Simulation summary

hexagonal ScCu2Al3 in P6/mmm by MS-B86bl → calculated band-gap energy 0.0 eV
rhombohedral TiTe2 in R-3m by HSE12 → calculated band-gap energy 0.0 eV [experimental value: TiTe2 (P-3m1): band gap 0 eV (metallic, no gap)]
monoclinic CdMg3S2Te2 in Pm, biaxially strained by +0.75% in the (001) plane by GLLB-SC → calculated band-gap energy 2.2 eV
trigonal Hf2PtS4Se2 in P3m1 by r2SCAN+D3(BJ) → calculated band-gap energy 0.7 eV
Hf2ZnN in Cmcm by HSE → calculated band-gap energy 0.0 eV
hexagonal NaAlAsH in P6_3mc, lattice fixed to that of NaAlPH by CAM-B3LYP → calculated band-gap energy 5.4 eV
tetragonal In2AlAs2Sb in I-4m2, under an applied pressure of 4.5 GPa by HSE → calculated band-gap energy 1.1 eV
tetragonal ordered Si0.1Ge0.9 in I-4m2, under uniaxial strain of +1.6% in the [110] direction by DFT-LDA → calculated band-gap energy 0.3 eV